1. SnSi6C (space group P3m1): HSE06 hybrid DFT calculated energy band gap 0.00 eV
2. Bi3Sb2Se (space group P-3m1): HSEsol calculated energy band gap 0.00 eV
3. rhombohedral barium titanate, +2.25% uniaxial strain along [11-20]: HSE06 hybrid DFT calculated energy band gap 3.81 eV; vs experiment: BaTiO3 (P4mm): band gap = 3.3 eV (n-type)
4. Pt₅Cd (space group No. 65): GAM calculated energy band gap 0.00 eV
5. CaPt₄Ag (space group No. 216): HSE06 hybrid DFT calculated energy band gap 0.00 eV
6. Al₄GeO₈ (space group No. 12), +1% uniaxial strain along [100]: DSH calculated energy band gap 8.01 eV
7. Na3TeF (space group Pm-3m), at 6 GPa: r2SCAN+D4 calculated energy band gap 3.80 eV
8. Nb₆C₂ON₃ (space group No. 8): PBEsol+DMFT calculated energy band gap 0.00 eV
9. Rb₂SnCl₄Br₂ (space group No. 139): RS-DDH calculated energy band gap 4.58 eV
10. trigonal cesium bismuth bromide, +3% biaxial strain in the (0001) plane: HSE06 hybrid DFT calculated energy band gap 3.30 eV; vs experiment: unstrained Cs3Bi2Br9 (layered vacancy-ordered triple perovskite, P-3m1): optical gap = 2.58 eV (powder, 300 K, diffuse reflectance)
11. La3NAs2 (space group Immm): r2SCAN+SOC calculated energy band gap 0.00 eV
12. Rb₂ThCl₄IBr (space group No. 8), on the lattice of Cs2ThCl4IBr: MS0 calculated energy band gap 4.39 eV
13. TiPtCu₄ (space group No. 216), +4.5% shear strain between [110] and [001]: HSE06 hybrid DFT calculated energy band gap 0.00 eV
14. Al4PSb3 (space group I-42m), on the lattice of Al4AsSb3: HSE06 hybrid DFT calculated energy band gap 1.68 eV
15. ordered ScSi₀.₅Ge₀.₅Se₃ (space group No. 146): r2SCANh calculated energy band gap 1.99 eV
16. MnPdNi2 (space group P4/mmm): HSE06 hybrid DFT (remark: doubtful: it relaxed to a cell whose proportions differ from the given one's by over 8%) calculated energy band gap 0.00 eV